Within PET-MAD-S 1.6 (machine-learned potential), Sc2InAlN4 (space group C2/m) (-1.6% uniaxial strain along [100]) is found to have an average volume per atom of 10.8 Å³/atom.

C49 TiSi2 (space group Cmcm) was studied in DFT-r2SCAN, where its average volume per atom equals 14.2 Å³/atom. When TiSi2 (Fddd) is measured, the volume is 14.14 Å³/atom (diffraction).

Within CHGNet 0.3.0 (machine-learned potential), MgV2O5 (space group Cmcm) is found to have an average volume per atom of 13.3 Å³/atom.

Within PET-MAD-S 1.6 (machine-learned potential), In3B2As4Sb (space group R3m) is found to have an average volume per atom of 23.2 Å³/atom.

GaIn4As3P2 (space group R3m) was studied in DFT-PBEsol, where its average volume per atom equals 26.0 Å³/atom.

Within DFT-PBEsol, Cs3KAg2As2 (space group Pm) is found to have an average volume per atom of 33.8 Å³/atom.

Within DFT-r2SCAN, YMnAl2 (space group Cmcm) is found to have an average volume per atom of 19.4 Å³/atom.

Within rev-vdW-DF2, AlB2-type HfB2 (-1.5% [11-20] uniaxial strain) is found to have an average volume per atom of 9.8 Å³/atom. Experiment gives unstrained HfB2 (P6/mmm) a volume of 9.90 Å³/atom (diffraction).

Within DFT-r2SCAN, Ti2Ru3IrAl2 (space group I-4m2) is found to have an average volume per atom of 13.9 Å³/atom.

Nb5Pt (space group C2/m) was studied in DFT-r2SCAN, where its average volume per atom equals 17.5 Å³/atom.

Within PET-OMAD-S (machine-learned potential), Ga4Al3Sb7 (space group R3m) is found to have an average volume per atom of 28.8 Å³/atom.

KClF2 (space group R-3m) was studied in DFT-HSE06 (remark: doubtful: the cell's symmetry or starting geometry may have kept it from a lower structure), where its average volume per atom equals 23.4 Å³/atom.

Zr3Mn3Co3Si2Ge (space group Imm2) was studied in DFT-PBEsol, where its average volume per atom equals 12.9 Å³/atom.

Hf4Ta2Nb2SiGe3 (space group C2) was studied in DFT-HSE06, where its average volume per atom equals 18.1 Å³/atom.

HgZn2CdSSe3 (space group Cm) (+1.5% biaxial strain parallel to (001)) was studied in PET-OMat-S (machine-learned potential), where its average volume per atom equals 26.2 Å³/atom.

Au3Ag2In (space group P-6m2) was studied in DFT (LDA), where its average volume per atom equals 17.2 Å³/atom.

Rb2NaLiSe2 (space group P-4m2) was studied in DFT-PBEsol, where its average volume per atom equals 28.3 Å³/atom.

Within PET-OMAD-S+D3(BJ) (machine-learned potential), SrMgPCl (space group P3m1) is found to have an average volume per atom of 25.2 Å³/atom.

Within DFT-HSE06, NaCrTiS4 (space group Cm) (under 5 GPa pressure) is found to have an average volume per atom of 18.5 Å³/atom.

Rb2LiGaF6 (space group Fm-3m) was studied in PET-OMat-S (machine-learned potential), where its average volume per atom equals 14.4 Å³/atom. In the lab, Rb2LiGaF6 (R-3m) shows a volume of 14.17 Å³/atom (diffraction).

Within SevenNet-l3i5 (machine-learned potential), Cu2Ga2SeSTe2 (space group C2) is found to have an average volume per atom of 24.4 Å³/atom.

Within DFT-r2SCAN, V4WCr (space group P4/mmm) is found to have an average volume per atom of 13.3 Å³/atom.

LaCoBN (space group P4/nmm) was studied in MACE-MPA-0 (machine-learned potential), where its average volume per atom equals 12.7 Å³/atom.

Within BEEF-vdW, CaPdAlSi2 (space group I-4m2) is found to have an average volume per atom of 17.9 Å³/atom.